DFT results

formula; space group; experiment; method; result
α-NiS; #194; -; BEEF-vdW; "G (polycrystalline average) 28.8 GPa; aggregate Young's modulus 79.0 GPa; isotropic transverse contraction ratio 0.370; elastic stiffness c11 157 GPa; elastic stiffness c12 84.7 GPa; elastic stiffness c13 65.4 GPa"
orthorhombic Ag₂SO₄; -; volume = 13.40 Å³/atom (diffraction); HSE; volume 14.2 Å³ per atom
cassiterite (SnO₂); -; shear modulus = 101.67 GPa (rutile, 298 K, Hill average from single-crystal constants, ultrasonic pulse), Young's modulus = 263 GPa (298 K), Poisson's ratio = 0.29 (single crystal, Voigt-Reuss-Hill average of ultrasonic elastic constants), C11 = 261.7 GPa (cassiterite (rutile structure), 298 K), C12 = 177.2 GPa (cassiterite (rutile structure), 298 K), C13 = 155.5 GPa (single crystal); RPBE; "G (polycrystalline average) 81.7 GPa; aggregate Young's modulus 209 GPa; isotropic transverse contraction ratio 0.278; elastic stiffness c11 194 GPa; elastic stiffness c12 121 GPa; elastic stiffness c13 117 GPa"
alpha-GaF₃; -; volume = 11.77 Å³/atom (293 K, diffraction); MACE-MPA-0 (a learned potential that was trained on PBE), at its own relaxed structure and not DFT's; volume 12.5 Å³ per atom